Calculated properties

We ran r²SCAN+rVV10 on the (112) surface of Hf2In [I4/mcm] and found that its surface energy is 1.7 J/m2. When the (111) surface of V6FeAl [Pm-3] is calculated with DFT (r2SCAN), the surface energy is 2.7 J/m2. We ran DFT (r2SCAN) on CaAl3 [P63/mmc] and found that its density is 2.39 g/cm³, its energy above competing phases is 73 meV/atom, its cohesive energy is 3.41 eV/atom and its states at Fermi level is 0.50 per eV per atom. When MoBa$_2$N$_3$ [P-1] is calculated with DFT (r2SCAN), the magnetic moment is 0.0 μB/atom. We ran DFT (r2SCAN) on Co$_4$Fe$_3$Ge [P4/mmm] and found that its bulk modulus is 200 GPa. When Bi$_3$Pb$_3$Ca$_{10}$ [P-62m] is calculated with r²SCAN+rVV10, the shear modulus is 25 GPa and the Young's modulus is 60 GPa. We ran DFT (r2SCAN) on Al$_4$U [Imma] and found that its root-mean-square Fermi velocity is 3.84 10⁵ m/s, its plasma frequency along a is 3.04 eV, its plasma frequency along b is 2.43 eV and its plasma frequency along c is 2.06 eV. We ran DFT (r2SCAN) on Tc at infinite dilution in C40 TaSi$_2$ and found that its heat of solution of Tc on Ta's site is -1.09 eV, its heat of solution of Tc on Ta's site at saturation is 0.48 eV, its change of volume by one atom of Tc on Ta's site is -4.9 Å³ and its binding energy of Tc on Ta's site with a vacancy is 0.36 eV. When Ba2BiNbO6 [R-3] is calculated with DD-r²SCANH with spin-orbit coupling, the calculated band gap is 3.2 eV. Measurements on Ba2BiNbO6 (double perovskite, R-3) find a band gap of 2.8 eV (film, 300 K, UV-vis-NIR absorption). We ran r²SCAN+rVV10 on RbCu5S3 [Pmma] and found that its bulk modulus is 47 GPa. When V$_2$O$_{11}$Se$_2$ [C2/c] is calculated with DFT (r2SCAN), the volume is 13 Å³/atom. We ran r²SCAN+rVV10 on PbBiO2Cl [Cmcm] and found that its shear modulus is 26 GPa and its Young's modulus is 68 GPa. We ran DFT (r2SCAN) on AlMg$_8$Sb$_7$F$_{40}$ [P1] and found that its density is 4.05 g/cm³, its energy above competing phases is 53 meV/atom and its cohesive energy is 4.36 eV/atom. When Pt$_2$FeTi(111) surface [I4/mmm] is calculated with DFT (r2SCAN), the work function is 4.5 eV. When Pt$_5$Ba [P6/mmm] is calculated with r²SCAN+rVV10, the magnetic moment is 0.0 μB/atom. When the (332) surface of Ta2Ga [I4/mcm] is calculated with DFT (r2SCAN), the work function is 4.4 eV. We ran the study of adsorption in HSE06+D4 (starting from r²SCAN's structures) on the (20-21) surface of MgNi6Si4 [P-6m2] and found that its adsorption energy of CO by HSE06+D4 is -1.953 eV. When the (112) surface of Hf5N2 [C2/c] is calculated with DFT (LDA), the work function is 4.1 eV. When spinel In$_5$CuS$_8$ is calculated with the study of doping limits (r²SCAN+rVV10, against HSE06's band edges), the n-type doping limit below the conduction-band bottom is -0.565 eV and the p-type doping limit above the valence-band top is 0.52 eV. When VTi$_5$C$_3$ [C2/m] is calculated with DFT (r2SCAN), the shear modulus is 66 GPa and the Young's modulus is 172 GPa. We ran r²SCAN+rVV10 on Ni(SCN)2 [C2/m] and found that its magnetic moment is 0.0 μB/atom. We ran DFT (r2SCAN) on Zn$_3$Dy$_5$ [P4/mmm] and found that its volume is 25 Å³/atom. We ran r²SCAN+D4 on BiTiH [P4/nmm] and found that its bulk modulus is 47 GPa. We ran DFT (r2SCAN) on EuBaF$_5$ [C2/c] and found that its elongation of the equilibrium shape is 1.11, its flatness of the equilibrium shape is 1.15, its share of the equilibrium shape on its main form of face is 23 %, its mean surface energy of the equilibrium shape is 0.537 J/m², its formation energy of a 5 nm particle is -4.034 eV per atom and its sphericity of the equilibrium shape is 0.92.